Calculated properties

rev-vdW-DF2 gives tetragonal PbGeO2 in P4/nmm, tetragonal (remark: without LO-TO splitting) an ω_max(Γ) of 502 cm^-1.
PBEsol gives triclinic silicon(IV) oxide in P1, triclinic (remark: without LO-TO splitting) an ω_max(Γ) of 1181 cm^-1. As measured, SiO2 (P42/mnm) has a highest zone-centre phonon of 966.2 cm⁻¹ (Raman).
PBEsol predicts that cubic AgCu2Bi in F-43m, cubic (lattice fixed to that of AgCu2Sn) (remark: without LO-TO splitting) has an ω_max(Γ) of 158 cm^-1.
PET-OMat-S (machine-learned potential) predicts that Ti2NbMoSi8 in Pmm2 (remark: without LO-TO splitting) has an ω_max(Γ) of 445 cm^-1.
EAM (force field) gives hcp elemental ruthenium in P63/mmc, hexagonal (ε_biax = +1% in the (0001) plane) (remark: without LO-TO splitting) an ω_max(Γ) of 334 cm^-1.
PBE predicts that hexagonal RbPb2PBr2 in P-6m2, hexagonal (ε_biax = +1% in the (0001) plane) (remark: without LO-TO splitting) has an ω_max(Γ) of 192 cm^-1.
PBEsol predicts that cubic lanthanum monotelluride in Fm-3m, cubic (lattice fixed to that of CeTe) (remark: without LO-TO splitting) has an ω_max(Γ) of 178 cm^-1.
PBEsol gives Hg2Nb2O7 pyrochlore (ε_biax = +0.5% in the (001) plane) (remark: without LO-TO splitting) an ω_max(Γ) of 861 cm^-1.
PBEsol gives orthorhombic In2NP in Pmc21, orthorhombic (-2% strain applied along the [100] axis) (remark: without LO-TO splitting) an ω_max(Γ) of 514 cm^-1.
PBEsol gives orthorhombic Hf3Zr in Pmm2, orthorhombic (ε_biax = -2.4% in the (010) plane) (remark: without LO-TO splitting) an ω_max(Γ) of 174 cm^-1.
PBE gives cubic dirubidium telluride in Fm-3m, cubic (lattice fixed to that of Rb2Se) (remark: without LO-TO splitting) an ω_max(Γ) of 107 cm^-1.
PBEsol gives LaScO3 in P3m1 (remark: without LO-TO splitting) an ω_max(Γ) of 576 cm^-1.
PET-MAD-S 1.6 (machine-learned potential) predicts that rock-salt ScBi in Fm-3m (+1% uniaxial strain along [111]) (remark: without LO-TO splitting) has an ω_max(Γ) of 181 cm^-1.
RPBE predicts that tetragonal magnesium chromate(VI) in I41/amd, tetragonal (remark: without LO-TO splitting) has an ω_max(Γ) of 919 cm^-1.
vdW-DF-cx predicts that trigonal Te in P3121 (remark: without LO-TO splitting) has an ω_max(Γ) of 125 cm^-1. Experiment gives it a highest zone-centre phonon of 142 cm⁻¹ (Raman).
Stillinger-Weber (force field) predicts that rhombohedral CdHgSSe in R3m, rhombohedral (2 GPa) (remark: without LO-TO splitting) has an ω_max(Γ) of 367 cm^-1.
PBE gives tetragonal LiAgO in I4/mmm, tetragonal (remark: without LO-TO splitting) an ω_max(Γ) of 582 cm^-1.
PBE+D3(BJ) gives 4H-stannic sulfide (ε_biax = +0.8% in the (0001) plane) (remark: without LO-TO splitting) an ω_max(Γ) of 344 cm^-1. Experiment gives unstrained SnS2 (P-3m1) a highest zone-centre phonon of 339 cm⁻¹ (single crystal, room-temperature far-infrared reflectivity).
PBEsol predicts that rutile SnO2 in P42/mnm (+1.5% uniaxial strain along [100], other dimensions held) (remark: without LO-TO splitting) has an ω_max(Γ) of 718 cm^-1. In the lab, unstrained SnO2 (rutile, P42/mnm) shows a highest zone-centre phonon of 776 cm⁻¹ (B2g Raman).
r2SCAN+rVV10 predicts that YAl2N3 in P-3m1 (remark: without LO-TO splitting) has an ω_max(Γ) of 740 cm^-1.
SCC-DFTB (tight binding) predicts that hexagonal diamond elemental silicon (+4.5% (0001) biaxial strain, out-of-plane dimension fixed) (remark: without LO-TO splitting) has an ω_max(Γ) of 487 cm^-1. As measured, unstrained Si (4-layer polytype, P63/mmc) has a highest zone-centre phonon of 516 cm⁻¹ (powder, Raman at room temperature).
SevenNet-0 (machine-learned potential) gives tetragonal LaYGa2O6 in P4/mmm, tetragonal (remark: without LO-TO splitting) an ω_max(Γ) of 715 cm^-1.
PET-OMat-S (machine-learned potential) predicts that hexagonal Sn3C2Ge in P63mc, hexagonal (remark: without LO-TO splitting) has an ω_max(Γ) of 531 cm^-1.
PBEsol gives orthorhombic Pb2SnTiO6 in Pmm2, orthorhombic (remark: without LO-TO splitting) an ω_max(Γ) of 719 cm^-1.